Computed values

As measured, MnLaAsO (tetragonal, P4/nmm) at ambient pressure has an ordered moment of 3.34 μB (powder, for Mn, 2 K, neutron diffraction). ZrCuSiAs-type MnLaAsO (at 4 GPa) was studied in optB88-vdW+U, where its largest local magnetic moment (spin contribution) equals 4.205 μ_B.
manganese monoselenide (space group P63/mmc, no. 194) (+0.5% biaxial strain in the (10-10) plane) was studied in MACE-MPA-0 (machine-learned potential) (remark: without LO-TO splitting), where its highest Γ-point phonon frequency equals 173 cm^-1.
Within HSE06@PBE, ordered Cd0.2Mg0.8S0.2Se0.8 (space group Imm2, no. 44) is found to have a calculated band gap of 3.04 eV.
Within r2SCAN, Sr2OSe (space group R-3m) (on the lattice of Sr2OTe) is found to have a mh* (harmonic average over directions) of 0.611 m_e.
HfTiS4 (space group Cmmm) was studied in PBE, where its V/N equals 21.4 Å³/atom.
Within PBE, B3PAsSb (space group P3m1, no. 156) is found to have a ΔEf of 0.09 eV per atom.
A sheet of GaTe (on the lattice of GaSe) was studied in PBE, where its average distance from each atom to its closest neighbor equals 2.534 Å, its thickness between the outermost atoms equals 5.286 Å and its ⟨d⟩ from the Te site to its 3 NNs equals 2.620 Å.
Experiment gives MnPdGe (P-62m) a net moment of 1.17 μB/atom (at 6 K). MnPdGe (space group P-62m) (spins ferromagnetic) was studied in revPBE, where its magnetization M equals 1.10 μB/atom.
ordered Ge2.5Si0.5N4 (space group F-43m, no. 216) (+4.5% uniaxial strain along [111]) was studied in HSE06@PBE, where its calculated band gap equals 2.78 eV.
GeSn2N4 (space group P21/m, no. 11) was studied in HSE06@PBE, where its calculated lowest direct bandgap equals 2.001 eV.
Within LAK, In4Sb3N (space group P-43m, no. 215) is found to have a V/N of 31.0 Å³/atom.
Within LDA (VWN), MoRu3 (space group P63/mmc) (+3% biaxial strain in the (0001) plane) is found to have a density of states within about 0.2 eV of the Fermi energy of 0.994 states/eV per atom.